Formula & Symmetry & Case & Functional & Remark & Result & experimental value \\
\hline
Ca$_2$Au$_2$Cu$_3$ & C2/m & uniaxially strained by +2.4% along [001], zero transverse strain & DFT-r2SCAN & - & electronic DOS in a window of about ±0.2 eV centered on the Fermi energy 0.298 states/eV per atom; strain-induced change in total energy 3.113 meV atom⁻¹; stress along the uniaxial loading direction (positive for tension) 2.442 GPa & - \\
SrHg$_2$Ga$_2$ & P4/nmm & +2% isotropic strain within the (110) plane & DFT-r2SCAN & doubtful & electronic DOS in a window of about ±0.2 eV centered on the Fermi energy 0.330 states/eV per atom & - \\
Ta$_7$W & R$\bar{3}$m & - & MS-B86bl & - & electronic DOS in a window of about ±0.2 eV centered on the Fermi energy 1.124 states/eV per atom & - \\
Ta$_2$Pd & I4/mcm & - & DFT-r2SCAN & - & electronic DOS in a window of about ±0.2 eV centered on the Fermi energy 0.869 states/eV per atom & - \\
Mg$_4$TaAg$_5$ & P4/mmm & - & r2SCAN+SOC & - & electronic DOS in a window of about ±0.2 eV centered on the Fermi energy 0.393 states/eV per atom & - \\
In$_2$S$_2$Te & R3m & -0.75% [0001] uniaxial strain & DFT (LDA) & - & electronic DOS in a window of about ±0.2 eV centered on the Fermi energy 0.254 states/eV per atom & - \\
ZnTi$_4$In$_5$ & P4/mmm & - & DFT-r2SCAN & - & electronic DOS in a window of about ±0.2 eV centered on the Fermi energy 0.708 states/eV per atom & - \\
BaPdGa$_6$ & P4/mmm & +2% biaxial strain in (001), no Poisson relaxation & DFT-r2SCAN & doubtful & electronic DOS in a window of about ±0.2 eV centered on the Fermi energy 0.351 states/eV per atom & - \\
Si3Mo2C2N3 & R3m & at 16 GPa & rSCAN & - & electronic DOS in a window of about ±0.2 eV centered on the Fermi energy 0.201 states/eV per atom & - \\
Y$_8$Pd & P$\bar{6}$2m & -2.4% isotropic strain within the (0001) plane & TASK & - & electronic DOS in a window of about ±0.2 eV centered on the Fermi energy 1.027 states/eV per atom & - \\
NbW$_2$Al$_5$ & P4/mmm & - & TASK & - & electronic DOS in a window of about ±0.2 eV centered on the Fermi energy 0.592 states/eV per atom & - \\
YPt$_5$As & P4/mmm & - & DFT (LDA) & - & electronic DOS in a window of about ±0.2 eV centered on the Fermi energy 0.281 states/eV per atom & - \\
CaPtSb$_2$ & P4/nmm & - & BLYP & - & electronic DOS in a window of about ±0.2 eV centered on the Fermi energy 0.421 states/eV per atom & - \\
MoAg & R$\bar{3}$m & - & DFT (LDA) & - & electronic DOS in a window of about ±0.2 eV centered on the Fermi energy 0.744 states/eV per atom; mean carrier speed at the Fermi energy 5.953 10⁵ m/s & - \\
WMo$_2$Ni$_2$ & I4mm & -0.8% [001] uniaxial strain & TASK & - & electronic DOS in a window of about ±0.2 eV centered on the Fermi energy 0.304 states/eV per atom & - \\
Y$_2$TiAu$_6$ & P6/mmm & - & DFT-r2SCAN & doubtful & electronic DOS in a window of about ±0.2 eV centered on the Fermi energy 0.718 states/eV per atom & - \\
Ag$_2$Li$_2$MoO$_4$ & C2/m & - & DFT-PBEsol & - & electronic DOS in a window of about ±0.2 eV centered on the Fermi energy 0.119 states/eV per atom & - \\
AuCo$_2$Sn$_2$ & Pmma & - & TM & - & electronic DOS in a window of about ±0.2 eV centered on the Fermi energy 0.529 states/eV per atom; DOS spin polarization near E$_F$ -9.24 %; max. atomic spin moment m$_s$ 0.725 Bohr magnetons & - \\
RuGe & C2/m & -1% [001] uniaxial strain & DFT-PBEsol & - & electronic DOS in a window of about ±0.2 eV centered on the Fermi energy 0.694 states/eV per atom & - \\
Y2Sb & P4/nmm & - & DFT-PBEsol & - & electronic DOS in a window of about ±0.2 eV centered on the Fermi energy 0.787 states/eV per atom; Hill shear modulus 39.12 GPa; Young's modulus (Voigt–Reuss–Hill average) 98.29 GPa; elastic constant C$_{11}$ 105.1 GPa; elastic constant C$_{12}$ 47.91 GPa; elastic constant C$_{13}$ 36.96 GPa & - \\
monoclinic ReMo2S3Se3 & Cm & - & r2SCAN+D3(BJ) & - & electronic DOS in a window of about ±0.2 eV centered on the Fermi energy 0.403 states/eV per atom & - \\
MnNiSn$_4$ & P4/mmm & - & WC & not the ground state & electronic DOS in a window of about ±0.2 eV centered on the Fermi energy 0.477 states/eV per atom; DOS spin polarization near E$_F$ 3.07 %; max. atomic spin moment m$_s$ 3.543 Bohr magnetons & - \\
MnCrB8 & P2/m & - & DFT-PBEsol & - & electronic DOS in a window of about ±0.2 eV centered on the Fermi energy 0.225 states/eV per atom; DOS spin polarization near E$_F$ 40.13 %; Hill shear modulus 261.0 GPa; Young's modulus (Voigt–Reuss–Hill average) 599.3 GPa; max. atomic spin moment m$_s$ 0.524 Bohr magnetons; Poisson's ratio (Hill) 0.148 & - \\
TiMnTe$_4$ & C2/m & under 8 GPa & DFT-r2SCAN & - & electronic DOS in a window of about ±0.2 eV centered on the Fermi energy 0.381 states/eV per atom; DOS spin polarization near E$_F$ 47.47 %; max. atomic spin moment m$_s$ 3.513 Bohr magnetons & - \\
ZnAl2C & R-3m & - & DFT-PBEsol & - & electronic DOS in a window of about ±0.2 eV centered on the Fermi energy 0.245 states/eV per atom; mean carrier speed at the Fermi energy 5.920 10⁵ m/s & - \\
L12 Fe$_3$Pt & Pm$\bar{3}$m & spin-parallel state & PBEsol+SOC & - & electronic DOS in a window of about ±0.2 eV centered on the Fermi energy 1.156 states/eV per atom; max. atomic spin moment m$_s$ 2.558 Bohr magnetons; magnitude of the largest atomic orbital magnetic moment 0.081 Bohr magnetons & Fe3Pt (Pm-3m): ordered moment = 2.7 μB (for Fe) \\
Fe$_3$Co$_3$Pd$_2$ & P4mm & under 12 GPa & DFT-r2SCAN & - & electronic DOS in a window of about ±0.2 eV centered on the Fermi energy 0.446 states/eV per atom; DOS spin polarization near E$_F$ -44.75 %; max. atomic spin moment m$_s$ 3.077 Bohr magnetons & - \\
L12 Pt$_3$Sn & Pm$\bar{3}$m & - & AM05 & - & electronic DOS in a window of about ±0.2 eV centered on the Fermi energy 0.304 states/eV per atom; mean carrier speed at the Fermi energy 3.107 10⁵ m/s & - \\
Cu$_2$HgSnSTe$_3$ & Cm & +1% [010] uniaxial strain & DFT-r2SCAN & - & electronic DOS in a window of about ±0.2 eV centered on the Fermi energy 0.048 states/eV per atom; strain-induced change in total energy 0.461 meV atom⁻¹; stress along the uniaxial loading direction (positive for tension) 0.597 GPa & - \\
ordered Ba$_{0.5}$Sr$_{0.5}$MgIn$_3$ & C222 & - & DFT (LDA) & - & electronic DOS in a window of about ±0.2 eV centered on the Fermi energy 0.310 states/eV per atom & - \\
Ba$_2$FeZnN & P4/mmm & - & SCAN+rVV10 & not the ground state; doubtful & electronic DOS in a window of about ±0.2 eV centered on the Fermi energy 0.670 states/eV per atom & - \\
ZrGe & Pnma & at 8 GPa & DFT (LDA) & - & electronic DOS in a window of about ±0.2 eV centered on the Fermi energy 0.233 states/eV per atom & - \\